Computed values

Q: What does DFT (r2SCAN) give for TiNb4C4 in I4/m, No. 87?
A: The mean atomic volume is 12.3 Å³/atom.

Task: estimate the MACE-MPA-0 (machine-learned potential) result for Li2ReS3 in R-3c, No. 167.
Answer: mean atomic volume 15.2 Å³/atom

Q: What does DFT (r2SCAN) give for Ba2CaOsO6 in I4/m, No. 87 (remark: not the ground state)?
A: The mean atomic volume is 14.7 Å³/atom.
As measured, Ba2CaOsO6 (Fm-3m) has a volume of 14.60 Å³/atom (diffraction).

Task: estimate the rVV10 result for PS in P-3m1.
Answer: mean atomic volume 19.2 Å³/atom
In experiments on PS (C2/c), the volume is 23.57 Å³/atom (diffraction).

Q: What does EAM (force field) give for Co3Ag4Cu in P2/m (+1% biaxial strain in the (001) plane)?
A: The mean atomic volume is 14.6 Å³/atom.

Task: estimate the hybrid DFT (HSE06) result for CdSc4Ir2 in R-3m, No. 166.
Answer: mean atomic volume 19.8 Å³/atom

Q: What does rev-vdW-DF2 give for Sc3Pd2Al4 in P-6, No. 174?
A: The mean atomic volume is 17.9 Å³/atom.

Task: estimate the EAM (force field) result for Ti3Cu in Pm-3m (-0.5% biaxial strain in the (110) plane).
Answer: mean atomic volume 16.3 Å³/atom
When unstrained Ti3Cu (P4/mmm) is measured, the volume is 15.53 Å³/atom (diffraction).